How well do first-principles methods describe C20H8CoN6S8 (P-1)?

Volume: calculated: r2SCAN+rVV10 13.47 Å³/atom | experiment: 14.08 Å³/atom (253 K, diffraction)